Co3PdSi4 in R3 by r²SCAN -> density of states within about 0.2 eV of the Fermi level 0.407 states/eV per atom
Ag₂La in Imma, +3% equibiaxial strain in (010) by r²SCAN -> density of states within about 0.2 eV of the Fermi level 0.867 states/eV per atom, energy relative to the unstrained cell 13.45 meV/atom, mean in-plane stress, positive in tension 2.926 GPa
ω-Ta by PBEsol -> density of states within about 0.2 eV of the Fermi level 1.040 states/eV per atom, mean Fermi velocity 4.587 10⁵ m/s
Ni₃Nb in I4/mmm, using the VNi₃ cell parameters by WC -> density of states within about 0.2 eV of the Fermi level 0.391 states/eV per atom, mean Fermi velocity 4.259 10⁵ m/s, largest spin moment on one atom 0.000 μB
WNbSe₂Te₂ in P3m1, +1.5% equibiaxial strain in (0001) by LDA -> density of states within about 0.2 eV of the Fermi level 0.559 states/eV per atom
AgAsSe₂ in R-3m by LDA -> density of states within about 0.2 eV of the Fermi level 0.196 states/eV per atom, mean Fermi velocity 5.771 10⁵ m/s
Na2PbPBr in Cmmm by PW91 (remark: doubtful) -> density of states within about 0.2 eV of the Fermi level 0.179 states/eV per atom
Pt in Fm-3m by PBEsol -> density of states within about 0.2 eV of the Fermi level 1.761 states/eV per atom, mean Fermi velocity 4.385 10⁵ m/s, shear modulus (Hill average) 67.21 GPa, Young's modulus (Hill average) 187.2 GPa, elastic constant C11 362.0 GPa, elastic constant C12 255.2 GPa [expt.: shear modulus 64 GPa (approximate, depends on sample preparation), Young's modulus 165 GPa (298 K), C11 347 GPa (cubic, single crystal, 298 K), C12 251 GPa (cubic, single crystal, 298 K)]
Ag5NiSn2 in Pmm2, +6.75% shear strain between [001] and [010] by PBEsol -> density of states within about 0.2 eV of the Fermi level 0.356 states/eV per atom, energy relative to the unstrained cell 5.484 meV/atom, shear stress 1.515 GPa
EuGaAl3 in I-4m2 by PBEsol (remark: doubtful) -> density of states within about 0.2 eV of the Fermi level 0.365 states/eV per atom, spin polarisation near the Fermi level 33.84 %
La2CoNiSe6 in R-3, +1.5% shear strain between [1-100] and [0001] by PBE -> density of states within about 0.2 eV of the Fermi level 0.591 states/eV per atom, spin polarisation near the Fermi level -13.16 %, largest spin moment on one atom 0.391 μB, energy relative to the unstrained cell 0.229 meV/atom, shear stress 0.228 GPa
BiIn₂Br in Imm2 by r2SCAN+D3(BJ)-ATM+SOC -> density of states within about 0.2 eV of the Fermi level 0.273 states/eV per atom, mean Fermi velocity 6.794 10⁵ m/s
NiSi₂ in Fm-3m, P = 9 GPa by r²SCAN -> density of states within about 0.2 eV of the Fermi level 0.263 states/eV per atom, mean Fermi velocity 6.937 10⁵ m/s
Ru3Ir in Pmm2 by LDA (VWN) -> density of states within about 0.2 eV of the Fermi level 0.811 states/eV per atom, mean Fermi velocity 5.821 10⁵ m/s
SnGeTe₄, two-dimensional crystal by PBEsol -> density of states within about 0.2 eV of the Fermi level 0.585 states/eV per atom
Nb₂WV₂C₅ in R-3m by WC -> density of states within about 0.2 eV of the Fermi level 0.515 states/eV per atom
TaMoSe3Te in P3m1 by PBEsol -> density of states within about 0.2 eV of the Fermi level 0.590 states/eV per atom
NbSiC₂ in R3m by rev-vdW-DF2 -> density of states within about 0.2 eV of the Fermi level 0.462 states/eV per atom, mean Fermi velocity 3.431 10⁵ m/s
SnZnNiCo in P4mm, -2.4% equibiaxial strain in (001) by LDA -> density of states within about 0.2 eV of the Fermi level 0.704 states/eV per atom, spin polarisation near the Fermi level -5.84 %, largest spin moment on one atom 0.458 μB
CaCo2As2 in I4/mmm by SCAN -> density of states within about 0.2 eV of the Fermi level 0.433 states/eV per atom, spin polarisation near the Fermi level 18.05 %, largest spin moment on one atom 0.818 μB [expt.: ordered moment 0.37 μB (for Co, 10 K, saturation magnetisation)]
ReSSe, sheet by LDA -> density of states within about 0.2 eV of the Fermi level 0.306 states/eV per atom
NiIrRu₂ in P3m1 by WC -> density of states within about 0.2 eV of the Fermi level 1.001 states/eV per atom
Pd₂CaP₂ in I4/mmm by PBEsol -> density of states within about 0.2 eV of the Fermi level 0.361 states/eV per atom
HfZrNbN3 in Imm2, +2% uniaxial strain along [100], other dimensions held by LDA -> density of states within about 0.2 eV of the Fermi level 0.317 states/eV per atom